Within SCAN+rVV10, a (001)-oriented film of protactinium(IV) chloride (about 8 Å thick) is found to have a maximum spin magnetic moment on a single atom of 1.128 μ_B.
the GdSeO3Cl (010) surface (space group Pnma) (3.5 Å film) was studied in DFT-HSE06, where its maximum spin magnetic moment on a single atom equals 6.910 μ_B.
Within mBEEF, CrAsSe (space group P2_13) is found to have a maximum spin magnetic moment on a single atom of 3.130 μ_B.
the chromous bromide (001) surface (space group P4_2/mnm) (9.4 Å film) was studied in DFT-PBEsol, where its maximum spin magnetic moment on a single atom equals 3.727 μ_B.
Within DFT-PBEsol, RuLaBa2O6 (space group R-3) is found to have a maximum spin magnetic moment on a single atom of 1.948 μ_B. In the lab, RuLaBa2O6 (P-1) shows an ordered moment of 1.96 μB (powder, for Ru, neutron diffraction).
The (110) surface of V2Cr2GaSe8 (space group Imm2) (15.1 Å film) was studied in DFT-r2SCAN, where its maximum spin magnetic moment on a single atom equals 2.998 μ_B.
Within rVV10, a 2D sheet of copper metagermanate (space group C2/m) (1 layer) (remark: not the ground state) is found to have a maximum spin magnetic moment on a single atom of 0.618 μ_B.
LaCrO3 (space group R-3c) was studied in DFT-PBEsol, where its maximum spin magnetic moment on a single atom equals 2.149 μ_B. When LaCrO3 (Pnma) is measured, the ordered moment is 2.49 μB (powder, for Cr, neutron diffraction).
Within HSE03, the rutile vanadium(IV) oxide (101) surface (space group P4_2/mnm) (4.8 Å film) is found to have a maximum spin magnetic moment on a single atom of 0.875 μ_B.
the VBaN3 (100) surface (space group Cmcm) (6.4 Å film) was studied in DFT-PBEsol (remark: doubtful), where its maximum spin magnetic moment on a single atom equals 0.879 μ_B.
VTa2O6 (space group C2/m) was studied in vdW-DF-C09, where its maximum spin magnetic moment on a single atom equals 2.704 μ_B.
A 2D sheet of CrTlO2Cl2 (space group Pmm2) (2 layers) was studied in vdW-DF2, where its maximum spin magnetic moment on a single atom equals 2.767 μ_B.
Within LDA+U, a 2D sheet of UNI (space group P4/nmm) (2 layers) is found to have a maximum spin magnetic moment on a single atom of 1.633 μ_B.
The (11-20) surface of KIrF6 (space group R-3m) (11.4 Å film) was studied in DFT (LDA), where its maximum spin magnetic moment on a single atom equals 1.173 μ_B.
Within DFT-PBEsol, CsMnCl3 (space group R3m) is found to have a maximum spin magnetic moment on a single atom of 4.364 μ_B.
Cr4LaSe8 (space group R-3m) was studied in DFT-HSE06, where its maximum spin magnetic moment on a single atom equals 3.098 μ_B.
Within DFT-HSE06, the (11-20) surface of Cs2FeF6 (space group P-3m1) (6.1 Å film) is found to have a maximum spin magnetic moment on a single atom of 3.380 μ_B.
Within PBEsol+SOC, AmRbCO5 (space group P6_3/mmc) is found to have a maximum spin magnetic moment on a single atom of 3.994 μ_B and a maximum absolute site-resolved orbital moment m_orb of 1.266 μ_B.
Within HSE06+D3(BJ), TiPt2Se3Te3 (space group P3m1) is found to have a maximum spin magnetic moment on a single atom of 0.274 μ_B.
Within DFT-HSE06, the GaRuMnTa (110) surface (space group F-43m) (8.5 Å film) is found to have a maximum spin magnetic moment on a single atom of 4.039 μ_B.
KH3Cu2Se2O10 (space group C2/m) was studied in PBEsol+SOC, where its maximum spin magnetic moment on a single atom equals 0.629 μ_B and its maximum absolute site-resolved orbital moment m_orb equals 0.075 μ_B.
U2RbKO6 (space group Fm-3m) was studied in DFT-PBEsol, where its maximum spin magnetic moment on a single atom equals 0.846 μ_B.
A V_Ga^{×} center (site 3 of 5) in AlGa5InSb7 (space group Cm) (42-atom cell) was studied in DFT-r2SCAN, where its maximum spin magnetic moment on a single atom equals 0.143 μ_B.
Within DFT-PBEsol, RbCrCl3 (space group C2/c) (remark: not the ground state) is found to have a maximum spin magnetic moment on a single atom of 3.467 μ_B.
A Mo_Al center in delafossite silver aluminium oxide (space group R-3m) (1 in 7) was studied in DFT-HSE06 (remark: doubtful: two programs disagree under PBEsol), where its maximum spin magnetic moment on a single atom equals 2.497 μ_B.
The (11-20) surface of Cu2FeAlO4 (space group P-3m1) (7.0 Å film) was studied in DFT-HSE06, where its maximum spin magnetic moment on a single atom equals 4.137 μ_B.
Within r²SCAN+rVV10, AgCrTiS4 (space group P2/m) is found to have a maximum spin magnetic moment on a single atom of 2.795 μ_B.
The (10-10) surface of CdCo2F6 (space group P-31m) (17.9 Å film) was studied in DFT-r2SCAN, where its maximum spin magnetic moment on a single atom equals 2.695 μ_B.
Within r²SCAN+D3(BJ), a Se_I center (site 1 of 2) in S4O15I2 (space group P1) (25% Se) (remark: doubtful: two programs disagree under rVV10) is found to have a maximum spin magnetic moment on a single atom of 0.264 μ_B.
Cr2YO6 (space group P-31m) was studied in DFT-HSE06, where its maximum spin magnetic moment on a single atom equals 1.893 μ_B.
Within DFT-r2SCAN, TmNaS2O8 (space group P2_1/m) is found to have a maximum spin magnetic moment on a single atom of 1.897 μ_B.
MoLi2OF5 (space group Cm) was studied in LMBJ, where its maximum spin magnetic moment on a single atom equals 1.028 μ_B.